Calculated properties

Task: estimate the PBE result for a PbSiGe2(11-20) slab [R3m, rhombohedral] (4.2 Å slab).
Answer: electron affinity 4.3 eV

Task: estimate the LDA result for the (010) surface of Sn2GeSi [Cm] (5.5 Å film).
Answer: electron work function 4.5 eV

Q: What does PBEsol give for a film, in (110) orientation, of MgAg2La (~10 Å thick, indexed on the ordered crystal's axes, outermost La replaced by Ca)?
A: The D(E) averaged from about 0.2 eV below to about 0.2 eV above E_F is 0.586 states/eV per atom.

Q: What does LDA give for a film, in (001) orientation, of TiO2 (ca. 9 Å thick, outermost oxygen exchanged for sulfur)?
A: The ionization potential (IP) is 7.2 eV.

Task: estimate the rVV10 result for the (101) surface of MoCo [P4/mmm] (17.0 Å film).
Answer: electron work function 5.3 eV

Q: What does r2SCAN give for LiCa3MgB3N6 [R-3m, rhombohedral]?
A: The static ε_r is 15.

Task: estimate the r2SCAN result for Cd4S2SeTe [Cm].
Answer: E_form -0.7 eV/atom

Q: What does PBEsol give for tin-site indium (In_Sn) in SnTe [I4/mmm, tetragonal] (1-in-16 doping, with +1% equibiaxial strain parallel to (001))?
A: The cell length a is 4.485 Å, the lattice constant c is 6.277 Å, the average of the 6 shortest interatomic distances from the doping site is 3.189 Å and the relative change in mean atomic volume is 0.110 %.

When GeSe (Pnma) is measured, the smallest direct gap is 1.15 eV (single crystal, room-temperature absorption).
Task: estimate the HSE06@PBE result for α-GeSe [Pnma, orthorhombic].
Answer: calculated minimum direct band gap 1.322 eV

Task: estimate the PBE result for Na2TiWO6 [R3, rhombohedral].
Answer: V/N 12 Å³/atom

Q: What does PBE give for a W2FeB2(100) slab [Immm, orthorhombic] (6.3 Å slab) (remark: doubtful)?
A: The mean nearest-neighbor separation is 2.049 Å, the geometric slab thickness excluding atomic radii is 4.831 Å and the closest atom–atom distance is 1.746 Å.

When bulk MgSiN2 (Pna21) is measured, the band gap is 5.6 eV (X-ray emission and absorption).
Task: estimate the PBE0@PBE result for a MgSiN2(11-20) slab [P3m1, trigonal] (4.7 Å slab).
Answer: calculated bandgap energy 3.5 eV

Task: estimate the PET-OMat-S+D3(BJ) (machine-learned potential) result for an ultrathin sheet of 1T-SnSSe (1-layer slab).
Answer: E_form -0.4 eV/atom

Q: What does r2SCAN give for a ZrTiSi2(100) slab [Pmn2_1, orthorhombic] (5.6 Å slab)?
A: The D(E) averaged from about 0.2 eV below to about 0.2 eV above E_F is 0.457 states/eV per atom.

Task: estimate the PBEsol result for C54-TiSi2.
Answer: D(E) averaged from about 0.2 eV below to about 0.2 eV above E_F 0.363 states/eV per atom

Q: What does PBE give for the (010) surface of HfZrO4 [P21/m] (5.4 Å film)?
A: The ionization potential (IP) is 6.6 eV.

Task: estimate the PBE result for PdNiSi2 [P2_1/m, monoclinic].
Answer: min. optical phonon freq. at Γ (imag. as negative) 121.2 1/cm

Q: What does LDA give for an YAl2Ge2(11-20) slab [P-3m1, trigonal] (4.2 Å slab)?
A: The electron work function is 4.0 eV.

Task: estimate the PET-MAD-S 1.6 (machine-learned potential) result for matlockite-type SrFBr [P4/nmm, tetragonal].
Answer: V/N 22 Å³/atom

Q: What does r2SCAN give for the (110) surface of VTaC2 [P4/mmm] (10.9 Å film)?
A: The D(E) averaged from about 0.2 eV below to about 0.2 eV above E_F is 0.530 states/eV per atom.

Q: What does r2SCAN+rVV10 give for Ti3Sn [Cmcm] (remark: doubtful: it includes the strain energy of another functional's geometry)?
A: The E_form is -0.3 eV/atom.

Task: estimate the PBE result for aluminum-site cadmium (Cd_Al) in InGa2AlO6 [R3, rhombohedral] (1 out of 4).
Answer: cell length a 5.192 Å, lattice constant c 13.90 Å, average of the 6 shortest interatomic distances from the doping site 2.226 Å and relative change in mean atomic volume 2.939 %

Task: estimate the PBEsol result for a Si3C(11-20) slab [R3m, rhombohedral] (6.6 Å slab).
Answer: E_surf 1.1 J/m^2

Task: estimate the HSE06 result for a sheet of W2MoTeS2Se3 (remark: doubtful: it includes the strain energy of another functional's geometry).
Answer: mixing energy relative to isostructural W2MoS3Se3 and W2MoTe3Se3 sheets 2.021 meV atom⁻¹

Task: estimate the PBE+D3(BJ) result for the neutral niobium self-interstitial (Nb_i) in NbW2MoSe8 [Pmm2, orthorhombic] (24-atom supercell, elemental reference states).
Answer: defect formation enthalpy ΔH_f 2.9 eV

Task: estimate the PBEsol result for ThFe3 [R-3m].
Answer: D(E) averaged from about 0.4 eV below to about 0.4 eV above E_F 1.226 states/eV per atom, spin polarisation of the electronic states near the Fermi level -39.18 % and maximum local spin moment 2.210 Bohr magnetons

Q: What does PBE give for neutral zirconium on the silicon site (Zr_Si) (site 1 of 2) in HfZrSi2O8 [I-4m2, tetragonal] (36-atom supercell, elemental reference states) (remark: doubtful: it includes the strain energy of another functional's geometry)?
A: The defect formation enthalpy ΔH_f is 1.8 eV.

Task: estimate the PBEsol result for nitrogen-site boron (B_N) (site 2 of 2) in Hf4CN3 [I4/mmm, tetragonal] (B doping level: 16.7%).
Answer: D(E) averaged from about 0.4 eV below to about 0.4 eV above E_F 0.229 states/eV per atom

Task: estimate the PBEsol result for the (100) surface of AgIn [C2/m] (9.6 Å film).
Answer: D(E) averaged from about 0.2 eV below to about 0.2 eV above E_F 0.372 states/eV per atom

Task: estimate the PBE result for silicon-site boron (B_Si) (site 2 of 4) in SnSi4C5 [R3m, rhombohedral] (1 out of 12) (remark: doubtful).
Answer: net spin magnetisation per cell 0.223 Bohr magnetons and maximum local spin moment 0.026 Bohr magnetons

Q: What does PBE give for a LuScPt2Bi2(11-20) slab [R3m, rhombohedral] (4.7 Å slab)?
A: The E_surf is 0.9 J/m^2.

Task: estimate the PET-MAD-S 1.6 (machine-learned potential) result for AgLiCl2 [R-3m].
Answer: V/N 19 Å³/atom